Task: estimate the HSE06@PBE result for rhombohedral ordered Ga₁.₅Al₀.₅O₃ in No. 146 (+3% biaxial strain in the (0001) plane).
Answer: calculated smallest valence-to-conduction band gap at the same k-point 4.027 eV
When Ga1.5Al0.5O3 (alloy, monoclinic beta, C2/m) is measured, the band gap is 5.15 eV (film, XPS energy loss onset).

Q: What does GW (G0W0@PBE) give for Janus SnSSe in P3m1 (+1.6% biaxial strain in the (0001) plane, other dimensions held)?
A: The calculated smallest valence-to-conduction band gap at the same k-point is 1.480 eV.

Task: estimate the RPBE result for ZB indium(III) phosphide (+1% uniaxial strain along [111]).
Answer: calculated smallest valence-to-conduction band gap at the same k-point 0.392 eV
Experimentally, unstrained InP (F-43m) has a band gap of 1.34 eV (298 K).

Q: What does HSE06@PBE give for rhombohedral InGa₃B₄O₁₂ in No. 155 (-2.4% biaxial strain in the (0001) plane, other dimensions held)?
A: The calculated smallest valence-to-conduction band gap at the same k-point is 4.783 eV.

Task: estimate the DFT-PBEsol result for cubic strontium hafnium zirconium oxide Sr₂HfZrO₆ in No. 225.
Answer: calculated smallest valence-to-conduction band gap at the same k-point 3.504 eV

Q: What does DFT (LDA) give for half-Heusler titanium nickel tin (+0.75% biaxial strain in the (001) plane)?
A: The calculated smallest valence-to-conduction band gap at the same k-point is 1.105 eV.

Q: What does GW (G0W0@PBE) give for wurtzite GaAs in P63mc?
A: The calculated smallest valence-to-conduction band gap at the same k-point is 1.271 eV.
Experimentally, GaAs (sphalerite, F-43m) has a band gap of 1.42 eV (298 K).

Q: What does PBE0 give for tetragonal cesium lead tin bromide Cs₂PbSnBr₆ in No. 123 (-2.4% biaxial strain in the (110) plane)?
A: The calculated smallest valence-to-conduction band gap at the same k-point is 2.238 eV.

Q: What does PBE+D3(BJ) give for alpha-BiI in C2/m?
A: The calculated smallest valence-to-conduction band gap at the same k-point is 0.533 eV.
As measured, it has a band gap of 0.17 eV (roughly, a direct gap, at 80 K, by angle-resolved photoemission, on a single crystal).

Task: estimate the HSE06@PBE result for pyrite-type silicon dioxide (at 8 GPa).
Answer: calculated smallest valence-to-conduction band gap at the same k-point 6.420 eV
Measurements on SiO2 (P42/mnm) at ambient pressure find an optical gap of 8.75 eV (single crystal, 290 K, optical absorption threshold).

Task: estimate the DFT-PBE result for hexagonal lutetium gallium oxide LuGaO₃ in No. 194.
Answer: calculated smallest valence-to-conduction band gap at the same k-point 2.364 eV

Task: estimate the PBE0@PBE result for orthorhombic CaCdS₂O₈ in No. 38.
Answer: calculated smallest valence-to-conduction band gap at the same k-point 6.876 eV

Q: What does DFT-HSE06 give for monoclinic copper indium aluminum oxide Cu₂InAlO₄ in No. 12 (+0.5% biaxial strain in the (001) plane)?
A: The calculated smallest valence-to-conduction band gap at the same k-point is 2.602 eV.

Q: What does PBE+D3(BJ) give for orthorhombic zinc difluoride in No. 60?
A: The calculated smallest valence-to-conduction band gap at the same k-point is 4.008 eV.
Experiment gives ZnF2 (P42/mnm) a band gap of 7.0 eV.

Task: estimate the DFT (LDA) result for orthorhombic CdZn₄SSe₄ in No. 44.
Answer: calculated smallest valence-to-conduction band gap at the same k-point 0.838 eV

Task: estimate the GW (G0W0@PBE) result for hexagonal scandium bismuth aluminum oxide ScBi₂AlO₆ in No. 187.
Answer: calculated smallest valence-to-conduction band gap at the same k-point 2.380 eV